First-principles data

| Compound | Symmetry | Case | Theory | Remark | Result | observed |
|---|---|---|---|---|---|---|
| MnCoP | Pnma | B replacing P, 12.5% B substitution | DFT-PBEsol | - | density of states within about 0.4 eV of the Fermi level 0.630 states/eV per atom; spin polarisation near the Fermi level -3.00 %; net spin moment of the cell 22.05 μB; largest spin moment on one atom 2.417 μB | - |
| SnWS$_2$TeSe | P3m1 | - | DFT-PBEsol | - | density of states within about 0.4 eV of the Fermi level 0.249 states/eV per atom | - |
| PtSeTe(11-20) surface | P3m1 | d$_{slab}$ = 5.9 Å | PET-MAD-S 1.6 (machine-learned potential) | - | surface energy 0.83 J/m² | - |
| Ti2ZrCN2 | I4/mmm | Fe substituting for Ti, 1 in 10 | DFT-PBEsol | - | substitution energy 3.91 eV | - |
| diiron silicide (Fe$_2$Si) | I4/mmm | Ge replacing Si, on 1 of 9 sublattice sites | DFT-PBEsol | - | substitution energy 1.21 eV | - |
| Sb2SSeTe | R3m | neutral Se-on-S antisite, 35-atom cell, from the pure elements | DFT (LDA) | - | defect formation energy 0.23 eV | - |
| PbSb$_2$Te$_4$ | R-3m | - | LDA (VWN) | doubtful: the gap is so narrow that the bands may be crossed or inverted | calculated smallest direct gap 0.133 eV | - |
| Ga$_3$Al$_4$As$_7$ | Cm | Mg replacing Ga (site 2 of 3), on 1 of 9 sublattice sites | DFT-PBE | - | lattice constant a 7.058 Å; lattice constant b 4.074 Å; lattice constant c 23.38 Å; mean distance from the doped site to its 4 nearest neighbours 2.578 Å; change in volume per atom 0.652 % | - |
| L12 VIr$_3$(111) surface | - | d$_{slab}$ = 11.0 Å | DFT-PBEsol | - | surface energy 2.89 J/m² | - |
| hexagonal close-packed lutetium | - | - | PET-MAD-S 1.6 (machine-learned potential) | - | volume 28.1 Å³ per atom | volume = 29.50 Å³/atom (diffraction) |
| TaW2 | P-3m1 | (10-10) surface, 3.9 Å film | DFT-r2SCAN | doubtful: it includes the strain energy of another functional's geometry | surface energy 3.45 J/m² | - |
| Zn4TeSeS2 | P-42m | - | DFT-PBEsol | - | energy of formation -0.63 eV per atom | - |